Simulation summary

Formula, Symmetry, System, Functional, Theoretical VBM–CBM gap [eV], observed
3R-tungsten disulphide, R3m, "nanosheet, 3-layer-thick film", PBE, 1.14, "WS2 (3-layer polytype, R3m): optical gap 1.7 eV (nanostructure, 2 layers, photoluminescence)"
Mo1 Se1 Te1, Pmn2_1, "nanosheet, 1-layer", HSEsol, 0.39, -
niobium oxide arsenate, P4/nmm, -, r²SCANh, 4.63, -
palladium, -, "(110)-oriented slab, ~8 Å thick", PBE, 0.00, -
InGaAl2P4, Cm, "(010) surface, 5.9 Å film", LAK, 0.94, -
tungsten phosphide, I4_1md, -, PBE, 0.00, "WP (Pnma): band gap 0 eV (a metal, no gap)"
ordered Ge0.5Si0.5O2, P2_1/c, "(001) surface, film 4.7 angstroms in thickness", HSE06@PBE, 6.26, -
1T-SnSe2, P-3m1, "sheet, 1 layer", HSE06@PBE, 1.36, bulk SnSe2 (P-3m1): band gap 1.0 eV
monoclinic digallium triselenide, -, "(010) surface, film 11.7 angstroms in thickness", HSE06@PBE, 2.15, "bulk Ga2Se3 (β, Cc): band gap 1.96 eV (300 K, indirect, electroabsorption)"
Al1 N2 Y1, P3m1, "(11-20) surface, film 6.9 angstroms in thickness", PBE, 1.61, -
α-SnO, P4/nmm, "sheet, 2 layers", r²SCAN+D3(BJ), 1.21, "SnO (P4/nmm): optical gap 4.2 eV (nanostructure, 1 layer, electron energy-loss onset)"
LaSiGeTaO8, I-4m2, "(100) surface, 3.5 Å film", HSE06@PBE, 3.93, -
Ba2 O6 Sn1 Ti1, Fm-3m, -, r²SCAN0, 5.20, -
As1 P1 Sn1 Zn1, Cc, "(010) surface, film 12.2 angstroms in thickness", WC, 0.56, -
rock-salt lead(II) selenide, -, "(001) surface, film 15.4 angstroms in thickness", HSE06, 1.07, bulk PbSe (Fm-3m): band gap 0.28 eV (direct)
wurtzite boron nitride, -, -, HSE03, 6.27, "BN (hexagonal, P63/mmc): band gap 6.4 eV (approximate)"
Br1 Cl3 Hf2 N4 Ti2, Pm, -, optB88-vdW, 1.19, -
Ca2MgCdF8, Pmm2, -, HSE06, 6.88, -
EuGe2-type calcium disilicide, -, "(11-20) surface, film 11.6 angstroms in thickness", LDA (VWN), 0.00, "bulk CaSi2 (Cc type, tetragonal): band gap 0 eV (a metal, no gap)"
diamond cubic silicon, Fd-3m, -, LDA, 0.52, "band gap 1.12 eV (adamantine, 300 K)"
AgTlTe, Pnma, "(010) surface, 7.3 Å film", HSE06@PBE, 1.26, -
chalcopyrite magnesium silicon arsenide, -, -, LDA, 1.05, band gap 1.83 eV
cobalt, Fd-3m, "(001) surface, film 4.3 angstroms in thickness", PBEsol, 0.00, "bulk Co (P63/mmc): band gap 0 eV (a metal, no gap)"
ordered In0.25Ga0.75P, Cm, "(010) surface, film 9.8 angstroms in thickness", PBE0@PBE, 2.30, -
Mg1 O8 Sc4 Zn1, F-43m, -, PBEsol, 3.54, -
Pd1 Pt1 Se4, P2_1/c, "(010) surface, film 8.7 angstroms in thickness", PBEsol, 0.00, -
Cd1 Hg1 S1 Te1, R3m, "(11-20) surface, film 8.7 angstroms in thickness", r²SCAN, 1.29, -
Mo3Sn, P63/mmc, -, PBEsol, 0.00, -
Ag1 Ge2 Na3 S6, P1, -, PBEsol, 1.43, -
C1 Ge5 P6, -, nanosheet, PBEsol, 0.62, -
carbon, R-3, "(10-11) surface, H-capped slab of thickness 10.2 Å", HSE06@PBE, 3.88, "bulk C (diamond, Fd-3m): band gap 5.5 eV"
Ge1 Hf1 N4 Si1, Pm, -, r²SCAN, 2.47, -